wurtzite GaN [#186], biaxial ε∥ = -3%, (11-20) plane
functional: GFN1-xTB (tight binding)
volume: 12.5 Å³/atom
observed: unstrained GaN (P63mc): volume 11.52 Å³/atom (diffraction)

Sc5In2N7 [C2/m]
functional: GGA-PBE
formation energy: -1.25 eV/atom

In2SeTe [#8], biaxial ε∥ = -1.2%, (001) plane
functional: PBE+D3(BJ)
lattice constant a: 21.42 Å
lattice constant b: 4.135 Å
lattice constant c: 8.937 Å
density: 5.678 g/cm³
mean distance to the nearest neighbour: 2.719 Å
shortest distance from In to its first shell of neighbours: 2.660 Å

C7Ge [#215]
functional: LDA
calculated band gap: 2.37 eV

C4SiSn3 [#215], biaxial ε∥ = +1.6%, (001) plane
functional: GGA-PBEsol
mean electron effective mass: 0.38 m_e

AuB2NaTe4 [#97]
functional: GGA-PBEsol
density of states within about 0.2 eV of the Fermi level: 0.245 states/eV per atom

LaNaO6Zr2 [#51], Pmma ordering, 67% unlike pairs
functional: LAK
remark: doubtful: it includes the strain energy of another functional's geometry
energy relative to the Imm2 order: -8.340 meV/atom

As4Li7Mn [#111]
functional: GGA-PBEsol
density of states within about 0.4 eV of the Fermi level: 0.257 states/eV per atom
spin polarisation near the Fermi level: 72.35 %
largest spin moment on one atom: 2.282 μB

AuCu2Zr [#225]
functional: MACE-MPA-0 (machine-learned potential)
lowest optical phonon at the zone centre (negative if imaginary): 103.0 cm⁻¹

MgCdSn2O6 [R3]
functional: PBEsol+D3(BJ)
calculated smallest direct gap: 1.750 eV

MgNiZn [#74], under 9 GPa
functional: PET-OMat-S (machine-learned potential)
volume: 13.5 Å³/atom

NiPdRh4S8 [#216]
functional: MACE-MPA-0 (machine-learned potential)
volume: 17.1 Å³/atom

Al2Ir [#123], +1.5% strain along the [110] axis, no transverse cell relaxation
functional: RPBE
density of states within about 0.2 eV of the Fermi level: 0.318 states/eV per atom
mean Fermi velocity: 8.498 10⁵ m/s
energy relative to the unstrained cell: 2.314 meV/atom
uniaxial stress, positive in tension: 2.697 GPa

cubic Laves phase Al2Lu [#227]
functional: PET-OMat-S (machine-learned potential)
remark: without LO-TO splitting
highest zone-center phonon frequency: 412 cm-1

HfSe10Ti4 [#164], biaxial ε∥ = -3.6%, (0001) plane
functional: PBE+D3(BJ)
strain normal to the (0001) plane: 1.931 %

Mg3O5Zn2 [#166], under 8 GPa
functional: GGA-PBE
calculated band gap: 2.51 eV

Cr4In9Pr11 [#65]
functional: GGA-PBE
formation energy: -0.21 eV/atom

As2NdRh2 [#129]
functional: WC
largest spin moment on one atom: 3.229 μB

MnPd [#12], under 3 GPa
functional: GGA-PBE
net magnetic moment: 0.00 μB/atom

AlGa2Sb3 [#12], biaxial ε∥ = -1%, (001) plane
functional: r²SCAN
lattice constant a: 5.926 Å
lattice constant b: 5.642 Å
lattice constant c: 8.245 Å
density: 6.433 g/cm³
mean distance to the nearest neighbour: 2.821 Å
shortest distance from Sb to its first shell of neighbours: 2.821 Å

Cs2I6LiSb [#225], biaxial ε∥ = +0.75%, (001) plane
functional: GGA-PBEsol
volume: 41.3 Å³/atom

NaSn3 [#221]
functional: MACE-MPA-0 (machine-learned potential)
lowest optical phonon at the zone centre (negative if imaginary): 46.74 cm⁻¹

MoN [#187], with the lattice vectors of NbN
functional: GGA-PBE
density of states within about 0.2 eV of the Fermi level: 0.622 states/eV per atom
mean Fermi velocity: 5.561 10⁵ m/s

Al2AsP [#156]
functional: PET-OMat-S (machine-learned potential)
volume: 22.2 Å³/atom

SSe3SnZr [#156]
functional: LDA
volume: 23.4 Å³/atom

CaO6SrZr2 [#65]
functional: rigid-ion Morse (force field)
shear modulus (Hill average): 98.66 GPa
Young's modulus (Hill average): 247.9 GPa
Poisson's ratio (Hill average): 0.257
longitudinal speed of sound in a polycrystal: 7.835 km/s
transverse speed of sound in a polycrystal: 4.483 km/s
elastic Debye temperature: 619.2 K

CdZn3O4 [Cm]
functional: GGA-PBE
calculated band gap: 0.32 eV
observed: CdZn3O4 (alloy, P63mc): band gap 2.46 eV (film, near-band-edge luminescence)

cubic SrRuO3 [Pm-3m]
functional: SCAN
remark: not the ground state
net magnetic moment: 0.41 μB/atom
observed: SrRuO3 (orthorhombic perovskite, Pnma): saturation moment per atom 0.28 μB

HLiO6Ta2 [#146]
functional: GGA-PBE
mean electron effective mass: 1.52 m_e

NiAs-type MgTe [#194], under 3 GPa
functional: r2SCAN+SOC
calculated smallest direct gap: 2.852 eV
observed: MgTe (zincblende, F-43m) at ambient pressure: band gap 3.4 eV (direct, low temperature)

BiLi2NbO6 [#146]
functional: PET-MAD-S 1.6+D3(BJ) (machine-learned potential)
volume: 10.8 Å³/atom

Hf2Se6Ti [#164]
functional: HSE
calculated smallest direct gap: 0.871 eV